Simulation summary

When FeCo3Al2 (P4/mmm) is calculated with AM05, the largest spin moment on one atom is 2.756 μB.

When Fe_Al^{0} (site 2 of 2) in Al3FeSc12 (P4/mmm) (32-atom cell) is calculated with r2SCAN, the largest spin moment on one atom is 3.151 μB.

When Ni2SrF6 (P-31m) is calculated with PBEsol, the largest spin moment on one atom is 1.675 μB.

We ran rVV10 on a 2D sheet of Pt3VS3Se5 (Cm) (1 layer) and found that its largest spin moment on one atom is 1.085 μB.

When the (10-10) surface of Rb2LiCrBr6 (P-3m1) (18.9 Å film) is calculated with MS1, the largest spin moment on one atom is 2.958 μB.

We ran r2SCAN on melilite-type MnSr2Ge2O7 and found that its largest spin moment on one atom is 4.189 μB. When MnSr2Ge2O7 (P-421m) is measured, the ordered moment is 3.99 μB (for Mn, 2.5 K, neutron powder diffraction).

When C_N (site 1 of 3) in Ga5InN3As3 (P3m1) (1 in 12) is calculated with MS1, the largest spin moment on one atom is 0.091 μB.

When MoNb2Se4Te2 (P3m1) is calculated with optB88-vdW (remark: doubtful: a missing or small moment may come from starting with too little spin, or none), the largest spin moment on one atom is 0.003 μB.

When a neutral Ti vacancy (site 2 of 3) in HfTi3VN5 (Cm) (30-atom cell) is calculated with HISS, the largest spin moment on one atom is 1.947 μB.

When the (100) surface of Sr2CoPtO6 (I4/m) (7.9 Å film) is calculated with HSE06, the largest spin moment on one atom is 2.522 μB.

We ran r2SCAN on CoRuBaO5 (C2/c) (remark: doubtful) and found that its largest spin moment on one atom is 2.663 μB, its density of states within about 0.4 eV of the Fermi level is 0.617 states/eV per atom and its spin polarisation near the Fermi level is -1.61 %.

We ran rSCAN on a 2D sheet of CrSiTe3 (R-3) (1 layer) and found that its largest spin moment on one atom is 3.312 μB.